Computed values

formula, symmetry, case, theory, remark, result, experimental value
Na4SrS2F2, P4/mmm, -, PBE+D3(BJ), -, ρ 2.041 g cm⁻³; nearest-neighbor distance averaged over all atoms 2.458 Å; lattice parameter along the a axis 4.236 Å; avg. 1NN shell distance (S site) 2.797 Å, -
rhombohedral PbCdSSe, "R3m, rhombohedral", -, HSE06@PBE, -, computed lowest direct bandgap 1.373 eV, -
MnTiO2Br2, Pmm2, +2% uniaxial strain along [100], DFT (LDA), doubtful: the gap is so narrow that the bands may be crossed or inverted, computed band-gap energy 0.02 eV, -
hexagonal HfWN₂, "P-6m2, hexagonal", under an applied pressure of 4 GPa, DFT-PBEsol, -, computed band-gap energy 0.00 eV, -
CdHgZnSe3, P3m1, -, DFT-PBE, "doubtful: the pseudopotential, basis or grid may have caused an error; without LO-TO splitting", top zone-centre optical mode 221 cm^-1, -
cubic Mg₂Sn, -, -, optB88-vdW, -, incompressibility 41 GPa, "bulk modulus 41.3 GPa (single crystal, from measured single-crystal elastic constants)"
Hf3Ge2SiN8, Pm, -, DFT-PBEsol, -, CBM effective mass 0.42 m₀, -
delta′-NbN, "P6₃/mmc, hexagonal", -, DFT-PBEsol, -, V/N 10.4 A^3/atom, volume 10.55 Å³/atom (diffraction)